DFT results

We ran PBE on MoReS₂Te₂ (space group P3m1, No. 156) (remark: doubtful: it includes the strain energy of another functional's geometry) and found that its heat of formation is -0.25 eV/atom.
When YGa4BN6 (space group P3m1) is calculated with MACE-MPA-0 (machine-learned potential), the heat of formation is -0.47 eV/atom.
We ran PBE on ZrNiGe (space group Pnma, No. 62) and found that its heat of formation is -0.79 eV/atom.
When RbIn₃C₅ (space group Amm2, No. 38) is calculated with LDA (remark: doubtful: it includes the strain energy of another functional's geometry), the heat of formation is 0.90 eV/atom.
When In₂AlSb₂As (space group P3m1, No. 156) is calculated with revTPSS (remark: doubtful: it includes the strain energy of another functional's geometry), the heat of formation is -0.08 eV/atom.
When EuGe2-type CaSi2 (space group P-3m1) is calculated with LDA, the heat of formation is -0.47 eV/atom. Experimentally, CaSi2 (R-3m) has a formation enthalpy of -151.04 kJ/mol, or -0.52181 eV/atom.
When orthorhombic Co₂P is calculated with PET-OMat-S (machine-learned potential), the heat of formation is -0.53 eV/atom. Measurements on it find a formation enthalpy of -196 kJ/mol, or -0.677 eV/atom (298 K).
When In3Al3N4Sb2 (space group P3m1) is calculated with PET-OMat-S (machine-learned potential) (remark: doubtful: it includes the strain energy of another functional's geometry), the heat of formation is -0.50 eV/atom.
We ran r2SCAN on LaSc₂AlN₄ (space group I4̄m2, No. 119) and found that its heat of formation is -1.42 eV/atom.
When lautite (CuAsS) is calculated with PBEsol (remark: doubtful: it includes the strain energy of another functional's geometry), the heat of formation is -0.18 eV/atom. Measurements on CuAsS (Pnma) find a formation enthalpy of -64.3 kJ/mol (at 298 K, by electromotive force measurements).
We ran PBE on ScZrTaV (space group Pmm2, No. 25) and found that its heat of formation is 0.26 eV/atom.
We ran PET-OMat-S (machine-learned potential) on InBP₂ (space group P3m1, No. 156) and found that its heat of formation is 0.15 eV/atom.
We ran PBE+D3(BJ) on ordered Hf₀.₅Ti₀.₅F₄ (space group P2, No. 3) and found that its heat of formation is -3.44 eV/atom.
When Ta₃WSi₄C₈ (space group I4̄m2, No. 119) is calculated with PBEsol, the heat of formation is 0.27 eV/atom.
When Nb₄CrC₂N₃ (space group P6̄m2, No. 187) is calculated with PET-OMat-S (machine-learned potential), the heat of formation is -0.71 eV/atom.
We ran MACE-MPA-0 (machine-learned potential) on Mg₂SnGeO₆ (space group R3, No. 146) and found that its heat of formation is -2.25 eV/atom.
We ran PW91 on SrAl₂Si₂ (space group P3̄m1, No. 164) and found that its heat of formation is -0.36 eV/atom.
We ran LAK on CaIn2AsP (space group P63mc) (remark: doubtful: it includes the strain energy of another functional's geometry) and found that its heat of formation is -0.76 eV/atom.
We ran MACE-MPA-0 (machine-learned potential) on SnSeO₅ (space group Pnma, No. 62) and found that its heat of formation is -1.02 eV/atom.
We ran PBE on Ba₂BiNbO₆ (space group P4/mmm, No. 123) (remark: doubtful: it includes the strain energy of another functional's geometry) and found that its heat of formation is -2.31 eV/atom.
When Ca₂TeO₅ (space group C2/c, No. 15) is calculated with LAK (remark: doubtful: it includes the strain energy of another functional's geometry), the heat of formation is -2.43 eV/atom.
We ran r2SCAN+rVV10 on In₂Ge₄O₁₁ (space group P1̄, No. 2) (remark: doubtful: it includes the strain energy of another functional's geometry) and found that its heat of formation is -1.67 eV/atom.
When Ca2MnNbO6 (space group P4/mmm) is calculated with PBE, the heat of formation is -2.62 eV/atom.
When La₂Cu₂Cr₃O₁₀ (space group I4/mmm, No. 139) is calculated with PBE+U, the heat of formation is -2.25 eV/atom.